Computed values

V2Se (P4/nmm), +0.8% uniaxial strain along [001]
functional: DFT (LDA)
computed band gap: 0.0 eV

ordered In0.5Ga0.375Al0.125As (P-4m2), under uniaxial strain of -1.5% in the [110] direction
functional: hybrid DFT (HSE06)
average transverse strain: 0.435 %

RbInTe (Cmcm)
functional: DFT (r2SCAN)
volumetric mass density: 4.568 g cm⁻³
average nearest-neighbour interatomic distance: 3.197 Å
unit-cell parameter a: 4.501 Å
unit cell dimension b: 19.27 Å
unit cell dimension c: 5.497 Å
mean distance d_avg of the 8 nearest atoms from the Rb site: 3.763 Å

La5CoSn (P4/mmm), -3.6% equibiaxial strain in (001)
functional: revTPSS
energy relative to the unstrained structure: 20.34 meV atom⁻¹
avg. in-plane stress (+ = tension): -3.132 GPa

CrFe2Cu (I4/mmm)
functional: DFT (r2SCAN)
remark: doubtful
elastic tensor component C12: 153.0 GPa
elastic tensor component C13: 79.68 GPa
elastic tensor component C33: 200.9 GPa
elastic tensor component C44: 104.8 GPa
maximum site-projected spin moment: 2.997 μ_B
Poisson's ratio (Voigt–Reuss–Hill average): 0.255

Nb4MoSi3C8 (P3m1), -1.6% equibiaxial strain in (0001)
functional: DFT (r2SCAN)
DOS near E_F (about ±0.4 eV): 0.437 states/eV per atom
energy relative to the unstrained structure: 8.027 meV atom⁻¹
avg. in-plane stress (+ = tension): -6.365 GPa

Ta3Ni (Pm-3n)
functional: PET-OMat-S (machine-learned potential)
longitudinal sound velocity v_l (polycrystalline): 4.421 km/s
isotropic aggregate V_S: 2.277 km/s
elastic Debye temperature θ_D: 298.5 K

CrVO4-type aluminum phosphate
functional: SevenNet-l3i5 (machine-learned potential)
V/N: 10 Å^3/atom
experiment: AlPO4 (P3121): volume = 12.89 Å³/atom (diffraction)

Eu2ZnH6 (P-3m1)
functional: DFT (PBEsol)
E_f: -0.5 eV atom⁻¹

MoTaS4 (Pmmn)
functional: rVV10
remark: without LO-TO splitting
top zone-centre optical mode: 394 1/cm

ordered Sn1.5Si1.5C4 (R3m), under 4.5 GPa pressure
functional: DFT (r2SCAN)
unit-cell parameter a: 3.227 Å
unit cell dimension c: 55.52 Å
volumetric mass density: 5.336 g cm⁻³
average nearest-neighbour interatomic distance: 1.885 Å
shortest C nearest-neighbour distance: 1.577 Å
longest C–neighbour distance in the first coordination sphere: 2.186 Å

L12 Fe3Ga (Pm-3m)
functional: DFT (LDA)
E_f: -0.1 eV atom⁻¹

USn (P63/mmc)
functional: DFT (PBEsol)
mean Fermi speed: 1.569 10⁵ m/s
spin polarization near the Fermi level: 38.71 %
maximum site-projected spin moment: 2.203 μ_B
energy relative to the P4/mmm phase: 396.8 meV atom⁻¹

ordered SnSe0.5Te0.5, two-dimensional structure, in-plane ε_xx = ε_yy = +2.4%
functional: PET-OMat-S (machine-learned potential)
energy relative to the unstrained structure: 7.861 meV atom⁻¹
average in-plane stress (tensile positive): 1.962 N/m

rhombohedral double perovskite Ba2BiTaO6, under 4 GPa pressure
functional: G0W0+BSE
589 nm reflectivity: 17.80 %
refractive index at a wavelength of 589 nm: 2.459

Al2Ti2O7 (C2/c), under 12 GPa pressure
functional: TPSS
computed smallest valence-to-conduction band gap at the same k-point: 3.302 eV